Simulation summary

When tetragonal Ti3Cu (P4/mmm) is calculated with r²SCAN, the volume is 15.7 A^3/atom. Experiment gives it a volume of 15.53 Å³/atom (diffraction).
When rhombohedral YBiTe3 (R3m) is calculated with r²SCAN+D4, the volume is 34.9 A^3/atom.
We ran r²SCAN on monoclinic YGa7N8 (Cm) and found that its volume is 12.2 A^3/atom.
When rhombohedral Bi2GeSe4 (R3m) is calculated with r²SCAN+rVV10, the volume is 27.3 A^3/atom.
We ran r²SCAN+rVV10 on hexagonal RbScBr3 (P63/mmc) and found that its volume is 30.9 A^3/atom.
We ran HSE on orthorhombic terbium orthoferrite (TbFeO3) (Pnma) and found that its volume is 11.3 A^3/atom. Experiment gives TbFeO3 (Pnma) a volume of 11.39 Å³/atom (diffraction).
When Sn8Ge56Cl (P-42m) (no spin) is calculated with r²SCAN, the volume is 24.4 A^3/atom.
We ran r²SCAN on AgCdAsO4 (Pnma) and found that its volume is 14.2 A^3/atom.